Computed values

With TPSS, we obtain for Al₂NP [R3m] (remark: doubtful: it includes the strain energy of another functional's geometry) an E_form of -0.71 eV atom⁻¹.
With DFT-PBEsol, we obtain for barium strontium tungsten oxide (Ba₂SrWO₆) [R3̄] (+1% uniaxial strain along [0001]) a calculated smallest direct gap of 3.019 eV.
With DFT-PBE, we obtain for potassium yttrium hafnium oxide (KYHf₂O₆) [P4/mmm] a volume of 13.7 Å³/atom.
With DFT-PBEsol, we obtain for BiSbSe4 [Cmmm] a volumetric mass density of 6.014 g/cm^3, an average distance from each atom to its closest neighbor of 2.736 angstrom, a length of lattice vector a of 9.077 angstrom, a b of 9.136 angstrom, a unit-cell parameter c of 4.306 angstrom and an average distance from the Sb site to its 6 nearest neighbors of 2.728 angstrom.
Calculations on Hf₃Ge₃N₈ [R3] with HSE06@PBE yield a calculated VBM–CBM gap of 2.19 eV.
With PET-OMat-S (machine-learned potential), we obtain for BaS (barium sulfide) [P6₃/mmc] (+2.4% uniaxial strain along [1-100], other dimensions held) an E_strain of 3.919 meV atom⁻¹ and a σ (uniaxial, tension positive) of 1.518 GPa.
Calculations on zirconium iron telluride (Zr₆FeTe₂) [P6̄2m] (+0.75% shear strain between [0001] and [11-20]) with DFT-PBEsol yield a N(E) within ~0.2 eV of EF of 0.856 states/eV per atom, an E_strain of 0.286 meV atom⁻¹ and a shear stress σs of 0.582 GPa.
With MACE-MPA-0+D3(BJ) (machine-learned potential), we obtain for lanthanum scandium ruthenium oxide (LaSc₂RuO₆) [R3] a shear modulus (VRH average) of 42.45 GPa, a Young's modulus E in the Hill approximation of 115.0 GPa, a single-crystal elastic constant C11 of 201.3 GPa, a single-crystal elastic constant C12 of 119.6 GPa, a single-crystal elastic constant C13 of 99.62 GPa and a single-crystal elastic constant C33 of 158.4 GPa.
Calculations on ordered Ta₀.₅Nb₀.₅C [P6̄] with DFT-PBE yield a length of lattice vector a of 5.299 angstrom, a unit-cell parameter c of 6.022 angstrom, a volumetric mass density of 10.14 g/cm^3, an average distance from each atom to its closest neighbor of 2.167 angstrom, a shortest bond length from Ta to its first coordination sphere of 2.144 angstrom and a d_max from Ta to its first coordination shell of 2.205 angstrom.
With DFT-PBEsol, we obtain for Zn₃S₂Se [P3m1] (-4.5% biaxial strain in the (0001) plane) a volume of 19.0 Å³/atom.
Calculations on CdSnO₃ (cadmium metastannate) [C2/m] with DFT-PBEsol yield a frequency of the lowest Γ-point optical mode (negative values denote imaginary frequencies) of -83.76 cm^-1.
With DFT-r2SCAN, we obtain for BaPt₅ intermetallic [P6/mmm] (-1.5% biaxial strain in the (0001) plane) a N(E) within ~0.2 eV of EF of 0.567 states/eV per atom and a mean in-plane normal stress in the tension-positive convention of -3.652 GPa.
With DFT-PBEsol, we obtain for GePb₂C₂Sn [Imm2] a N(E) within ~0.2 eV of EF of 0.115 states/eV per atom.
Calculations on HfO₂ (hafnium oxide) [P4₂/nmc] (-1% uniaxial strain along [001]) with DFT-PBEsol (remark: doubtful; without LO-TO splitting) yield a highest-frequency Γ mode without LO–TO splitting of 672 cm^-1. Measurements on unstrained HfO2 (P21/c) find a highest zone-centre phonon of 773 cm⁻¹ (Raman scattering).
Calculations on SnSi₅Ge₆ [C2] (-2% biaxial strain in the (010) plane) with DFT-PBE yield a volume of 22.7 Å³/atom.
Calculations on GaAlN2 [P3m1] (+2% biaxial strain in the (11-20) plane, other dimensions held) with DFT-PBEsol yield an average distance from each atom to its closest neighbor of 1.934 angstrom, a shortest bond length from N to its first coordination sphere of 1.926 angstrom and a d_max from N to its first coordination shell of 1.992 angstrom.